We ran r2SCAN+D3(BJ) on Hf3Ti2Se9Te (P3m1) (-3% uniaxial strain along [11-20]) (remark: doubtful: the average over energy may be far from the value at the Fermi level itself, and can even change the other way) and found that its DOS within ~0.4 eV of EF is 0.200 states/eV per atom.

When γ-MoC is calculated with DFT-LDA, the formation energy per atom is -0.27 eV atom⁻¹. In the lab, it shows a formation enthalpy of -8.4 kJ/mol (simple hexagonal, 298 K).

When Ge6Se5Te (C2/m) (-1% uniaxial strain along [010]) is calculated with DFT (PBEsol), the volume per atom is 22.1 A^3/atom.

We ran DFT-LDA on NpNi2Sn2 (I4/mmm) and found that its DOS within ~0.4 eV of EF is 2.644 states/eV per atom, its spin polarization near EF is 26.00 % and its largest local magnetic moment (spin contribution) is 3.761 μB.

We ran optB86b-vdW on HfZrTa6Ge4 (Amm2) and found that its DOS within ~0.4 eV of EF is 0.417 states/eV per atom.

When CO2-III (at 2 GPa) is calculated with PET-MAD-S 1.6+D3(BJ) (machine-learned potential), the volume per atom is 12.4 A^3/atom. Experiment gives CO2 (Pa-3) at ambient pressure a volume of 14.82 Å³/atom (150 K, diffraction).

When ordered GaAs0.75Sb0.25 (P-43m) is calculated with DFT-LDA (remark: doubtful: the gap is so narrow that the bands may be crossed or inverted), the theoretical Eg is 0.05 eV. Experiment gives GaAs0.75Sb0.25 (alloy, F-43m) a band gap of 1.08 eV (film, 300 K, photoemission).

When Cs2SiS3 (C2/m) (+1% uniaxial strain along [100]) is calculated with r2SCAN meta-GGA (remark: doubtful), the harmonic mean of the directional hole effective masses is 2.210 m0.

When Li2CaPH (Cmcm) is calculated with HSEsol, the theoretical Eg is 1.85 eV.

We ran revTPSS on NiRhPdGa (F-43m) and found that its net spin moment is 0.24 μB per atom.

We ran HSE06 hybrid DFT on Rb2In2PbSn (P4mm) (remark: doubtful) and found that its DOS within ~0.2 eV of EF is 0.104 states/eV per atom.

We ran DFT (PBEsol) on WInO4 (Cmmm) (-1% uniaxial strain along [010]) and found that its volume per atom is 12.0 A^3/atom.